Computed values

Formula  Space group  Case  Functional  Remark  Result  experiment
rhombohedral Mg2AlBiO6  R3  +0.8% biaxial strain in the (0001) plane  r²SCAN  -  energy relative to the unstrained cell 1.245 meV/atom; mean in-plane stress, positive in tension 2.886 GPa  -
tetragonal Y2Mn3CoSi4  P-4m2  -  r²SCAN  doubtful  bulk modulus 119 GPa  -
tetragonal WRh4Al3  I4/mmm  -  GGA-PBEsol  -  lowest optical phonon at the zone centre (negative if imaginary) 65.94 cm⁻¹  -
monoclinic Eu3Fe2O5  C2/m  -  PBE+U  -  lattice constant a 21.44 Å; lattice constant b 3.525 Å; lattice constant c 4.009 Å; β of the conventional cell 100.6 °  -
Pd4Ag  R-3m  -2% uniaxial strain along [11-20]  r²SCAN  -  energy relative to the unstrained cell 3.037 meV/atom; uniaxial stress, positive in tension -3.351 GPa  -
brookite TiO2  Pbca  -0.75% biaxial strain in the (001) plane  GFN1-xTB (tight binding)  -  calculated band gap 2.06 eV  unstrained TiO2 (brookite, Pbca): band gap = 3.3 eV
tetragonal ZrRuIr2  P4/mmm  -  optB88-vdW  -  energy of formation -0.61 eV/atom  -
ZrMn6GaSi5  P-6m2  -  GGA-PBEsol  -  elastic constant C44 120.0 GPa; largest spin moment on one atom 1.622 μB; Poisson's ratio (Hill average) 0.208; longitudinal speed of sound in a polycrystal 7.237 km/s; transverse speed of sound in a polycrystal 4.396 km/s; elastic Debye temperature 620.7 K  -
rhombohedral cadmium selenide  R-3m  -  HSE06+D3  -  volume 30.7 Å³/atom  CdSe (P63mc): volume = 28.05 Å³/atom (diffraction)
monoclinic Zr4NiSi4  C2/m  -  PBEsol+DMFT  -  largest lasting moment of a d shell in the paramagnet 0.071 μB; largest instantaneous moment of a d shell 1.009 μB; mass enhancement of the quasiparticles 1.057  -
NiAs-type magnesium telluride  -  +1% uniaxial strain along [1-100], other dimensions held  MACE-MPA-0+D3(BJ) (machine-learned potential)  -  energy relative to the unstrained cell 0.684 meV/atom; uniaxial stress, positive in tension 0.851 GPa  -
PdTe2  P-3m1  +1.5% shear strain between [0001] and [1-100]  HSE  -  density of states within about 0.2 eV of the Fermi level 0.371 states/eV per atom; mean Fermi velocity 6.670 10⁵ m/s; energy relative to the unstrained cell 0.572 meV/atom; shear stress 0.440 GPa  -
tetragonal RhCo4Ga5  P4/mmm  -1% uniaxial strain along [001]  GGA-PBEsol  -  density of states within about 0.2 eV of the Fermi level 0.493 states/eV per atom; spin polarisation near the Fermi level 21.43 %; largest spin moment on one atom 0.225 μB; energy relative to the unstrained cell 0.529 meV/atom; uniaxial stress, positive in tension -1.756 GPa  -
Ti3MoC3N  R3m  -2.25% biaxial strain in the (10-10) plane  r²SCAN  -  volume 9.7 Å³/atom  -
WS2  P-6m2  -  DSH  -  calculated band gap 1.84 eV  WS2 (P-6m2): optical gap = 1.97 eV (film, 1 layer, optical absorption edge)
trigonal CdMg2ZnS4  P3m1  P3m1 order with 20% unlike pairs  DFT-LDA  -  calculated band gap 1.89 eV  -